r2SCAN50 run on Y4S3O4 [Amm2] finished: calculated smallest direct gap = 5.879 eV
HSE run on monoclinic Cd2SSe3Sn [Cm] finished: calculated smallest direct gap = 2.160 eV, direction-averaged hole mass mh (harmonic mean) = 0.511 m_e
HSE run on orthorhombic AlGaO3 [Pnma] finished: calculated smallest direct gap = 4.610 eV, median optical transition energy = 12.69 eV; vs measured: AlGaO3 (alloy, R-3c): band gap 6.45 eV (film, XPS energy-loss onset)
B1WC run on triclinic O6PdPtSe2 [P-1] finished: calculated smallest direct gap = 2.759 eV
RS-DDH run on Tl2SnF2Cl4 [C2/m] finished: calculated smallest direct gap = 5.425 eV
DD-r2SCANH run on orthorhombic ordered MgS0.25Se0.75 [Amm2], +2.4% biaxial strain in the (001) plane finished: calculated smallest direct gap = 4.370 eV
GW (G0W0@PBE) run on monoclinic AgAuCl4 [C2/m], +4.5% uniaxial strain along [001], other dimensions held finished: calculated smallest direct gap = 3.114 eV
PBEsol0 run on monoclinic Al3Ca2GaTe8 [C2] finished: calculated smallest direct gap = 3.519 eV